Computed values

AuTaO3 (space group C2/m) was studied in DFT-r2SCAN, where its theoretical band gap equals 1.8 eV.
AgBiTi2O6 (space group R3) was studied in Meep, on r2SCAN with the gap of HSE06, where its efficiency of a flat lens's zone at 633 nm equals 55 %.
PS2 (space group P-3m1) was studied in r2SCAN+rVV10, where its density equals 2.91 g/cm³, its energy above competing phases equals 178 meV/atom, its cohesive energy equals 3.26 eV/atom and its states at Fermi level equals 0.35 per eV per atom.
NaY3Se4 (space group R-3m) was studied in DFT-HSE06, where its theoretical band gap equals 0.0 eV.
Within phonons alone in PBEsol, with the spins held in order, at 300 K, MnFeCo6 (space group P4/mmm) is found to have a phonon-limited resistivity at 300 K of 6.31 μΩ cm and a phonon-limited mean free path of electrons at 300 K of 29.9 nm.
Within r2SCAN+rVV10, In5AsSe6 (space group C2) is found to have a formation energy of -0.6 eV per atom.
Pr4OsTl (space group F-43m) was studied in DFT-r2SCAN, where its density equals 8.93 g/cm³, its energy above competing phases equals 21 meV/atom and its states at Fermi level equals 0.63 per eV per atom.
Lu4ZrGe2O12 (space group C2/m) (temperature: 300) was studied in DFT-r2SCAN, where its lattice thermal conductivity along c at 300 K by the Boltzmann equation in r2SCAN equals 10.65 W/(m K).
CoVO4 (space group Cc) was studied in r2SCAN+U with independent particles and r2SCAN+U's gap, where its spread of the onset of absorption between polarisations equals 0.04 eV.
Within DFT-r2SCAN, LiLuF4 (space group P-42c) is found to have a shear modulus of 29 GPa and a Young's modulus of 80 GPa.
VIrGe (space group F-43m) was studied in HSE06 with spin-orbit coupling where it matters, at 300 K, where its density-of-states mass of the electrons in HSE06 equals 1.58 mₑ.
CuBe4O5 (space group P-4m2) was studied in r2SCAN+U, where its shear modulus equals 83 GPa and its Young's modulus equals 220 GPa.
TlIn (space group I41md) was studied in DFT-r2SCAN, where its net magnetic moment equals 0.0 μB per atom.
Within HSE06, of the electrons alone, at long wavelengths, Li2TiS3 (space group R-3) is found to have a refractive index of 2.860 and a birefringence of 0.471.
Mg3HgTe4 (space group P-43m) was studied in HSEsol, where its electronic permittivity equals 6.15, its lowest optical vibration at Γ equals 35 cm⁻¹ and its highest vibration at Γ, with the longitudinal shift equals 286 cm⁻¹.
Within DFT-r2SCAN, a (001) slab of osarsite (OsAsS) is found to have a surface energy of 1.4 J/m².
Cd2Nb2O7 (cadmium niobate) (space group Fd-3m) was studied in DFT-r2SCAN, where its volume equals 13 Å³ per atom. Measurements on it find a volume of 12.67 Å³/atom (diffraction).
Within r2SCAN+U, Cu13Mg6Co4Sb3O26 (space group R3) is found to have a volume of 11 Å³ per atom.
Ca3NdTbTe3Se2 (space group R3m) was studied in DFT-r2SCAN (remark: 4f moments left out), where its net magnetic moment equals 0.0 μB per atom.
Within DFT (LDA), the Au2Be(105) surface (space group I4/mmm) is found to have a work function of 5.4 eV.
SnNb2O5F (space group Pmm2) (start: PBEsol) was studied in G0W0@PBEsol, where its quasiparticle weight Z at the Fermi level by G0W0 from PBEsol equals 0.59, its narrowing of the bands at the Fermi level by G0W0 from PBEsol equals 7 % and its occupied bandwidth by G0W0 from PBEsol equals 0.62 eV.
Within DFT-r2SCAN, the (001) surface of RbBa2Bi2O7 (space group I4/mmm) is found to have a surface energy of 0.5 J/m².
Nb4MoGaAl2 (space group Fmmm) was studied in DFT-r2SCAN, where its volume equals 17 Å³ per atom.
Within DFT-r2SCAN, Sr2C3 (space group I-43d) is found to have a shear modulus of 33 GPa and a Young's modulus of 84 GPa.